How well do first-principles methods describe scheelite-type BaMoO4 (I41/a)?

Density
- calculated, vdW-DF-cx: 4.99 g/cm³
- calculated, r2SCAN+U+rVV10: 5 g/cm³
- calculated, r2SCAN+rVV10: 5 g/cm³
- calculated, r2SCAN+U: 4.91 g/cm³
- calculated, derived from the RPA on the volume (on r2SCAN's orbitals): 4.93 g/cm³
- calculated, B3LYP: 4.72 g/cm³
- calculated, PBEsol: 5.036 g/cm³
- calculated, r2SCAN: 4.91 g/cm³
- calculated, r2SCANh: 4.93 g/cm³
- calculated, PBE0: 4.89 g/cm³
- calculated, HSEsol: 5.07 g/cm³
- calculated, PBE: 4.77 g/cm³
- calculated, HSE06: 4.88 g/cm³
- experiment: 4.975 g/cm³ (298 K)
- experiment: 4.87 g/cm³ (scheelite, X-ray density, X-ray diffraction)
- experiment: 5.01 g/cm³ (tetragonal, 298 K)

Formation energy
- calculated, HSEsol: -2.611 eV/atom
- calculated, PBEsol: -2.608 eV/atom
- calculated, vdW-DF3-opt2: -2.737 eV/atom
- calculated, revPBE+D3: -2.495 eV/atom
- calculated, PBE0: -2.596 eV/atom
- calculated, LDA: -2.877 eV/atom
- calculated, revPBE: -2.469 eV/atom
- calculated, PBE: -2.583 eV/atom
- calculated, r2SCAN: -2.762 eV/atom
- calculated, PET-OMATPES (a learned potential that was trained on r2SCAN), at its own relaxed structure and not DFT's: -2.773 eV/atom
- calculated, MS-PBEl: -2.538 eV/atom
- calculated, WC: -2.751 eV/atom
- calculated, PBE+D3: -2.596 eV/atom
- calculated, HSE06: -2.578 eV/atom
- experiment: -373.8 kcal/mol, or -2.702 eV/atom (formation enthalpy, 298 K)

Lattice constant c
- calculated, SCAN: 12.67 Å
- calculated, PBE0: 12.79 Å
- calculated, optB86b-vdW: 12.74 Å
- calculated, vdW-DF3-opt2: 12.72 Å
- calculated, PBEsol: 12.61 Å
- calculated, AM05: 12.76 Å
- calculated, r2SCAN: 12.76 Å
- calculated, r2SCAN+D4: 12.7 Å
- calculated, revPBE+D3: 12.84 Å
- calculated, HSE06: 12.78 Å
- calculated, LDA: 12.36 Å
- calculated, HSE06+D3: 12.62 Å
- calculated, revTPSS: 12.77 Å
- calculated, PBE: 12.94 Å
- experiment: 12.76 Å (scheelite)
- experiment: 12.821 Å (scheelite)

Volume
- calculated, PBE0: 16.83 Å³/atom
- calculated, revTPSS: 16.84 Å³/atom
- calculated, LDA: 15.7 Å³/atom
- calculated, r2SCAN+D3: 16.55 Å³/atom
- calculated, vdW-DF: 18.03 Å³/atom
- calculated, vdW-DF-C09: 16.3 Å³/atom
- calculated, BLYP: 17.95 Å³/atom
- calculated, HSE06: 16.85 Å³/atom
- calculated, r2SCAN: 16.76 Å³/atom
- calculated, r2SCANh: 16.68 Å³/atom
- calculated, revPBE+D3: 16.98 Å³/atom
- calculated, optB88-vdW: 16.79 Å³/atom
- calculated, PBE: 17.26 Å³/atom
- calculated, RPBE: 18.19 Å³/atom
- experiment: 16.67 Å³/atom (298 K, diffraction)

Bulk modulus
- calculated, optB86b-vdW, under hydrostatic pressure: 63 GPa
- calculated, PBE: 55 GPa
- calculated, PBE0: 59.9 GPa
- calculated, B3LYP: 56.4 GPa
- calculated, rev-vdW-DF2: 62.3 GPa
- calculated, vdW-DF2, under hydrostatic pressure: 58.2 GPa
- calculated, LDA: 72.3 GPa
- calculated, HSE06: 59 GPa
- calculated, r2SCAN, under hydrostatic pressure: 62.7 GPa
- calculated, revPBE, under hydrostatic pressure: 47.6 GPa
- calculated, PBEsol: 63.42 GPa
- calculated, r2SCAN+D3: 65.9 GPa
- calculated, PBE+U: 55.2 GPa
- calculated, AM05: 57.5 GPa
- experiment: 56 GPa (scheelite, high-pressure synchrotron powder X-ray diffraction)

Highest zone-center phonon (calculated without LO-TO splitting)
- calculated, PBEsol: 886.3 cm⁻¹
- calculated, BLYP: 857 cm⁻¹
- calculated, SCAN: 907 cm⁻¹
- calculated, AM05: 891 cm⁻¹
- calculated, HSE06: 937 cm⁻¹
- calculated, PBE0: 938 cm⁻¹
- calculated, MS2: 901 cm⁻¹
- calculated, PET-OMAD-S (machine-learned potential): 876.9 cm⁻¹
- calculated, r2SCAN, harmonic: 908 cm⁻¹
- calculated, BEEF-vdW: 865 cm⁻¹
- calculated, r2SCAN: 907 cm⁻¹
- calculated, LDA: 905 cm⁻¹
- calculated, PBE: 876 cm⁻¹
- calculated, optB86b-vdW: 879 cm⁻¹
- experiment: 892 cm⁻¹ (spontaneous Raman)